[HSE06 hybrid DFT] HgPbF₄ (Fddd): calculated smallest direct gap = 4.08 eV
[r²SCANh] PbS (Cmcm): calculated energy gap = 1.77 eV; vs lab value: PbS (Fm-3m): band gap 0.41 eV (bulk)
[r²SCAN with spin-orbit coupling, self-consistent] MnI₂·4H₂O (P4/m): magnetic anisotropy constant K (r²SCAN, self-consistent) = -0.60 MJ/m³, MCA energy per magnetic atom calculated self-consistently with r²SCAN = -0.808 meV
[HSE06 hybrid DFT] ordered WTe₀.₅Se₀.₅S (Pmn2₁): calculated energy gap = 1.24 eV
[r²SCAN+D4] P-AuBr: calculated energy gap = 1.88 eV
[HSE06 hybrid DFT] BeLiF₃ (Ibam): enthalpy of formation = -3.30 eV per atom; vs lab value: BeLiF3 (phase not stated): formation enthalpy -3.424 eV/atom (298 K)
[r2SCAN meta-GGA] Os₂NiHf (P4/mmm): shear elastic modulus = 112 GPa, modulus of elasticity = 296 GPa
[GGA-PBE] Al₃Ni (Cmcm): enthalpy of formation = -0.37 eV per atom; vs lab value: Al3Ni (orthorhombic, Pnma): formation enthalpy -36 kcal/mol, or -0.39 eV/atom (298 K)
[r2SCAN meta-GGA] CrNa₃O₄ (I-42m): ρ = 2.64 g/cm3, cohesion energy = 4.23 eV per atom
[rev-vdW-DF2] ZrBeTe (R-3m): ρ = 5.96 g/cm3, energy above the lowest-energy combination of other phases = 238 meV/atom, electronic DOS g(E_F) = 0.90 per eV per atom
[r2SCAN meta-GGA] FePd (Fd-3m): enthalpy of formation = -0.03 eV per atom
[r2SCAN meta-GGA] Na3BO3 (Imm2): cell volume per atom = 12.3 Å³ per atom; vs lab value: Na3BO3 (P21/c): volume 12.18 Å³/atom (diffraction)
[a learned potential] Fe₂K₅P₄ (I222): energy of the lowest competing structure found in a search relative to this crystal (both relaxed with a machine-learning potential, not DFT) = -29 meV/atom
[r²SCAN+U, with faces that a learned potential relaxed and DFT didn't] VCrO₃ (P2/c), face: (1 0 0): energy of formation of a 5 nm nanocrystal based on surface slabs optimised with an ML potential instead of DFT = -2.292 eV per atom
[GGA-PBE] half-Heusler PdMgSb (F-43m): net magnetic moment μ = 0.00 μB/atom
[r²SCAN+rVV10] InAgTl₄Te₄ (I222): ρ = 7.44 g/cm3, energy above the lowest-energy combination of other phases = 64 meV/atom, cohesion energy = 2.83 eV per atom
[r2SCAN meta-GGA] KCu2P4 (I4/mmm): ρ = 3.71 g/cm3, energy above the lowest-energy combination of other phases = -16 meV/atom, cohesion energy = 3.50 eV per atom, electronic DOS g(E_F) = 0.16 per eV per atom
[DFT-LDA] RbU2O6 (P4/nmm): 58.4 nm reflectivity calculated with time-dependent DFT = 7.2 %, 30.4 nm reflectivity calculated with time-dependent DFT = 1.87 %, attenuation length at a wavelength of 58.4 nm from time-dependent DFT = 8.2 nm, attenuation length at a wavelength of 30.4 nm from time-dependent DFT = 14.0 nm
[GGA-PBE] AuLiS (Fddd): net magnetic moment μ = 0.00 μB/atom
[r²SCAN+rVV10] VMn₂K₂S₄ (Ibam): net magnetic moment μ = 0.00 μB/atom
[GGA-PBE] Ag₂MgCa (Fm-3m): shear elastic modulus = 13 GPa, modulus of elasticity = 35 GPa
[r2SCAN meta-GGA] InCu₂Ca (R-3m): cell volume per atom = 21.0 Å³ per atom
[r²SCAN+rVV10] PbSe (Cmcm): ρ = 8.36 g/cm3, energy above the lowest-energy combination of other phases = 35 meV/atom, cohesion energy = 3.54 eV per atom; vs lab value: PbSe (Fm-3m): density 8.15 g/cm³ (300 K), cohesive energy 523 kJ/mol (heats of formation)
[r²SCAN+rVV10] SnAgLaSe₃ (P3m1): ρ = 6.23 g/cm3, energy above the lowest-energy combination of other phases = 116 meV/atom, cohesion energy = 4.25 eV per atom